{"compound": "NaSrBiF6", "space_group": "P3", "method": "DFT (LDA)", "computed band gap [eV]": 4.87}
{"compound": "BaIrP", "space_group": "P213", "method": "r²SCAN, from the Fermi surface", "mean plasma frequency [eV]": 2.41}
{"compound": "scheelite-type NaLaMo2O8", "space_group": "I-4", "method": "DFT (r2SCAN)", "highest vibration at Γ, without the longitudinal shift [cm⁻¹]": 904, "strongest Raman line between 120 and 400 cm⁻¹ [cm⁻¹]": 318, "scattering efficiency of the strongest Raman line between 120 and 400 cm⁻¹ [10⁻⁹ per cm and steradian]": 187.0, "scattering efficiency of all the Raman lines between 120 and 400 cm⁻¹, longitudinal ones aside [10⁻⁹ per cm and steradian]": 609.4, "share of the strongest Raman line between 120 and 400 cm⁻¹ in the spectrum's area [%]": 14}
{"compound": "ZnP2", "space_group": "I4122", "experiment": "ZnP2 (P21/c): hole mass 4.27 m_e (along a, exciton reflectivity and transmission spectra)", "method": "r²SCAN+rVV10, averaged at 300 K", "mean hole mass [mₑ]": 0.30}
{"compound": "SbSI", "space_group": "C2/m", "experiment": "SbSI (phase not stated): density 5250 kg/m³ (273 K)", "method": "r²SCAN+rVV10", "density [g/cm³]": 5.11, "energy above competing phases [meV/atom]": 12, "cohesive energy [eV/atom]": 2.81}
{"compound": "Na3Sc7S12", "space_group": "C2/m", "method": "DFT (r2SCAN)", "electronic permittivity by r2SCAN": 6.15}
{"compound": "SrCuScS3", "space_group": "Cmcm", "method": "DFT (r2SCAN)", "electronic permittivity": 6.83, "lowest optical vibration [cm⁻¹]": 69, "highest vibration at Γ, with the longitudinal shift [cm⁻¹]": 345}
{"compound": "CsYTe2", "space_group": "P63/mmc", "method": "r²SCAN+rVV10", "formation energy [eV/atom]": -1.67}